sodium erbium chloride (NaErCl₄) (P2/c, #13)
functional: HSE
remark: 4f levels left out
theoretical band gap: 6.25 eV

FHfN (Fdd2, #43)
functional: HSE
theoretical band gap: 4.32 eV

Sr2Au3TaO6 (P6322)
functional: HSE
theoretical band gap: 3.20 eV

barium hafnium nitride (BaHfN₂) (P4/nmm, #129)
functional: HSE
theoretical band gap: 2.24 eV
experiment: band gap = 2.17 eV (polycrystal, optical absorption edge)

B₆Cs₂O₁₂Zr (R3̄, #148)
functional: HSE
theoretical band gap: 6.85 eV

ClCu₃I₂ (Pnma, #62)
functional: HSE
theoretical band gap: 2.75 eV

SrCaAl4 (F-43m)
functional: r²SCAN
theoretical band gap: 0.00 eV

calcium lutetium sulfide (CaLu₂S₄) (Imma, #74)
functional: r²SCAN
theoretical band gap: 1.71 eV